When Ru$_6$Ge$_2$Si (P-62m) is calculated with DFT-r2SCAN, the formation energy per atom is -0.07 eV/atom.

We ran DFT-PBEsol on Ag$_3$Ti$_3$Hf$_3$Hg$_2$Mg (Cmm2) and found that its volume per atom is 18.6 A^3/atom.

When Co$_2$ScLaGeSi (Imm2) is calculated with r2SCAN+rVV10, the density of states within about 0.4 eV of the Fermi energy is 0.537 states/eV per atom.

When Cu$_3$Ni$_2$Pt (R-3m) is calculated with MACE-MPA-0 (machine-learned potential), the K$_0$ is 163 GPa.

When $\mathrm{Vac_{Ti}}^{0}$ (site 2 of 4) in Al$_6$CuTi$_7$ (P2/m) (periodic cell with 28 atoms) is calculated with DFT-HSE06, the density of states within about 0.4 eV of the Fermi energy is 0.625 states/eV per atom.

When the (100) face of InBi$_3$Se$_6$ (Cmc2$_1$) (t$_{film}$ = 11.5 Å) is calculated with DFT-r2SCAN, the E$_{vac}$ − E$_{VBM}$ is 5.36 eV.

When Be6Hg2Mg3ZnTe12 (Cm) is calculated with DFT-PBEsol, the volume per atom is 27.1 A^3/atom.

When Mn3Re3Cd2Ge4 (Cmmm) is calculated with DFT-HSE06, the volume per atom is 18.0 A^3/atom.

We ran PBEsol+DMFT on NbCrCN (R3m) and found that its maximum long-time d-shell magnetic moment in the paramagnetic phase is 1.653 μ_B and its instantaneous d-shell moment (maximum over sites) is 2.407 μ_B.

We ran r2SCAN+D3(BJ) on Si substituting for S (site 3 of 4) in 6R-TaS2 (R3m) (1 in 16) and found that its density of states within about 0.4 eV of the Fermi energy is 0.517 states/eV per atom.

We ran SevenNet-l3i5 (machine-learned potential) on V$_3$TiN$_4$ (Pm-3m) and found that its volume per atom is 9.0 A^3/atom.

When $\mathrm{Ba_{La}}$ in RuLaSi$_2$ (P2$_1$/m) (substitution level 1/8) is calculated with DFT-r2SCAN, the density of states within about 0.4 eV of the Fermi energy is 0.401 states/eV per atom.

We ran DFT (LDA) on $\mathrm{Vac_{Sc}}^{0}$ in Sc$_3$MgO (Pm-3m) (periodic cell with 40 atoms) and found that its density of states within about 0.4 eV of the Fermi energy is 0.784 states/eV per atom.

When $\mathrm{Sb_{Se}}$ (site 1 of 2) in AgLa$_5$Se$_8$ (I-4) (substitution level 1/16) is calculated with DFT-PBEsol, the calculated largest gap near E$_F$ is 0.565 eV and the calculated energy gap between occupied and unoccupied states is 0.000 eV.

When the (100) face of Pt$_2$CoRh$_6$ (C2/m) (t$_{film}$ = 21.6 Å) is calculated with DFT-r2SCAN, the mean nearest-neighbour distance is 2.635 angstrom, the geometric slab thickness excluding atomic radii is 20.77 angstrom and the shortest interatomic distance is 2.519 angstrom.

We ran GFN1-xTB (tight binding) on $\mathrm{As_{S}}$ (site 2 of 2) in W$_3$TaS$_2$Se$_6$ (P3m1) (substitution level 1/6) and found that its density of states within about 0.4 eV of the Fermi energy is 0.436 states/eV per atom.

When the (001) face of AlGa$_2$InIrCa (Pmma) (t$_{film}$ = 7.1 Å) is calculated with optB88-vdW, the vacuum work function is 3.38 eV.

When $\mathrm{Au_{Pd}}$ (9-fold site) in Ga$_6$Pd$_4$Ca (P-6m2) (substitution level 1/12) is calculated with DFT-HSE06, the substitution energy E$_{sub}$ is 0.97 eV.

When Sr3CaCu2Sb2 (P-4m2) is calculated with DFT (LDA), the volume per atom is 26.6 A^3/atom.

We ran mBEEF on the (100) face of Al$_5$NiPtBa (Imm2) (t$_{film}$ = 6.2 Å) and found that its density of states within about 0.2 eV of the Fermi energy is 0.579 states/eV per atom.

We ran DFT-PBEsol on $\mathrm{Vac_{In}}^{0}$ in InZn$_2$La$_2$ (P4/mbm) (periodic cell with 30 atoms) and found that its density of states within about 0.4 eV of the Fermi energy is 0.836 states/eV per atom.

We ran DFT-PBEsol on $\mathrm{Sb_{In}}^{0}$ in Al$_2$In$_2$AsSb$_3$ (P-4m2) (periodic cell with 32 atoms) (remark: doubtful) and found that its total spin magnetic moment of the cell is 0.208 μ_B and its largest local magnetic moment (spin contribution) is 0.020 μ_B.

We ran DFT-r2SCAN on Ni$_4$Ti$_2$Hf$_2$Si$_3$Ge (Cm) and found that its volume per atom is 15.2 A^3/atom.

We ran DFT-r2SCAN on PbSn$_2$Cd$_3$As$_3$Sb$_3$ (Cm) and found that its polycrystalline transverse sound velocity is 1.731 km s⁻¹ and its Debye temperature Θ$_D$ from the average sound velocity is 181.5 K.

We ran MACE-MPA-0 (machine-learned potential) on the (11-20) surface of IrCo3Ni (R3m) (3.8 Å film) and found that its surface energy γ is 2.43 J m⁻².

When a slab model of the (100) surface of YTe$_2$ (with a thickness of about 11 Å) is calculated with DFT-HSE06 (remark: doubtful), the density of states within about 0.2 eV of the Fermi energy is 0.297 states/eV per atom.

When K2MgH4 (I4/mmm) is calculated with DFT-HSE06, the volume per atom is 15.6 A^3/atom. Measurements on it find a volume of 15.82 Å³/atom (diffraction).

We ran SevenNet-l3i5+D3(BJ) (machine-learned potential) on $\mathrm{Ta_{Se}}$ in 2H beta-GaSe (substitution level 1/16) and found that its substitution energy E$_{sub}$ is 3.83 eV.

We ran PBEsol+SOC on a (001) film of HfAg (about 13 Å thick, with Ti for the outermost Hf) and found that its calculated band gap is 0.00 eV.

When the (110) face of NpYSb$_2$ (P4/mmm) (t$_{film}$ = 6.1 Å) is calculated with MS1, the vacuum work function is 3.99 eV.

We ran PBEsol+D3(BJ) on the (110) face of ordered Ba$_{0.25}$Sr$_{0.75}$S (P4/mmm) (t$_{film}$ = 15.2 Å) (remark: doubtful: it includes the strain energy of another functional's geometry) and found that its surface energy γ is 0.67 J m⁻².

We ran DFT (LDA) on the (010) face of Ag$_2$RbCl$_3$ (Immm) (t$_{film}$ = 8.2 Å) (remark: doubtful: it includes the strain energy of another functional's geometry) and found that its surface energy γ is 0.27 J m⁻².